DFT results

HSE06 run on MgPb3Sn2S6 in P3m1, Se_{S} center (site 6 of 6), 1 out of 18 (remark: doubtful: the cells may differ in a second way, such as a distortion that only some of them made, so their differences needn't come from the stated change) finished: substitution energy = -0.19 eV
PBEsol run on bcc vanadium finished: density of states within about 0.2 eV of the Fermi level = 1.738 states/eV per atom, mean Fermi velocity = 4.076 10⁵ m/s
r²SCAN+SOC run on Sc3Ru2Ir in P-3m1, (10-10) facet, slab thickness = 3.9 Å (remark: doubtful: it includes the strain energy of another functional's geometry) finished: surface energy = 2.03 J/m²
rVV10 run on BiIn3Sb2Te9 in Cm, free-standing 2D crystal, 1-layer slab (remark: doubtful) finished: ionization potential = 5.35 eV
MACE-MPA-0 (machine-learned potential) run on SrAl2P2 in P63/mmc, Ga substituting for Al, 1 in 12 finished: substitution energy = 0.08 eV
PBEsol run on Ca3Au4 in R-3 finished: density of states within about 0.4 eV of the Fermi level = 0.432 states/eV per atom
r²SCAN+rVV10 run on melilite-type Sr2MnGe2OS6, In_{Ge} center, 1 out of 8 (remark: not the ground state) finished: net spin moment of the cell = 19 μB, largest spin moment on one atom = 4.238 μB
DD-RSH-CAM run on orthorhombic magnesium silicon nitride, Lu_{Mg} center, 1 out of 8 finished: calculated widest gap near the Fermi level = 4.785 eV, calculated gap between filled and empty levels = 1.022 eV, net spin moment of the cell = 1 μB, largest spin moment on one atom = 0.154 μB [experimental value: undoped MgSiN2 (wurtzite-type superstructure, orthorhombic, Pna21): band gap 5.6 eV (powder, X-ray absorption and emission spectroscopy)]
PBEsol run on Ir7Rh3 in C2/m, (010) facet, slab thickness = 7.6 Å finished: density of states within about 0.2 eV of the Fermi level = 1.549 states/eV per atom
r2SCAN run on La2Sc2In2O in I4/mmm, H_{i}[0] center, 35-site supercell finished: density of states within about 0.4 eV of the Fermi level = 0.450 states/eV per atom
LDA run on ZrNi2In5 in I4/mmm (remark: doubtful: it includes the strain energy of another functional's geometry) finished: energy of formation = -0.21 eV per atom
PBEsol run on Ba3Pd2Cu2 in C2/m finished: elastic Debye temperature = 176.2 K
PBEsol run on YGaF6 in Fm-3m, (001) surface, 12.2 Å film finished: surface energy = 0.67 J/m²
optB86b-vdW run on SnGeSi4 in P-3m1, neutral Si vacancy (site 3 of 4), 36-atom cell finished: density of states within about 0.4 eV of the Fermi level = 0.193 states/eV per atom
HSE12s run on Fe2Co in I4/mmm, (110) facet, slab thickness = 7.9 Å (remark: doubtful: it includes the strain energy of another functional's geometry) finished: surface energy = 2.29 J/m²
HSE06 run on Ru5Pt in P-6m2, (11-20) facet, slab thickness = 4.1 Å finished: calculated band gap = 0.00 eV